According to DFT (r2SCAN), beta-lutetium disilicate (at a pressure of 4 GPa) (remark: without LO-TO splitting) has a highest Γ-point phonon frequency of 1125 cm^-1.
According to DFT (PBEsol), Zn2Mo (space group R-3m) (remark: without LO-TO splitting) has a highest Γ-point phonon frequency of 229 cm^-1.
According to hybrid DFT (HSE06), MoPtGe (space group P21/m) (remark: without LO-TO splitting) has a highest Γ-point phonon frequency of 271 cm^-1.
According to PET-OMAD-S (machine-learned potential), PtSrP (space group P-6m2) (remark: without LO-TO splitting) has a highest Γ-point phonon frequency of 335 cm^-1.
At the hybrid DFT (HSE06) level, BaSrCa2O2Te2 (space group P3m1) (remark: without LO-TO splitting) shows a highest Γ-point phonon frequency of 557 cm^-1.
According to DFT (PBEsol), CdAg3 (space group Pm-3m) (remark: without LO-TO splitting) has a highest Γ-point phonon frequency of 163 cm^-1.
At the DFT (PBEsol) level, potassium hexafluoroarsenate(V) (space group R-3) (+3% axial strain along [0001] at fixed cross-section) (remark: without LO-TO splitting) shows a highest Γ-point phonon frequency of 653 cm^-1. In experiments on unstrained KAsF6 (R-3), the highest zone-centre phonon is 703 cm⁻¹ (powder, infrared absorption).
At the DFT (PBEsol) level, PbMgSSe (space group R3m) (remark: without LO-TO splitting) shows a highest Γ-point phonon frequency of 231 cm^-1.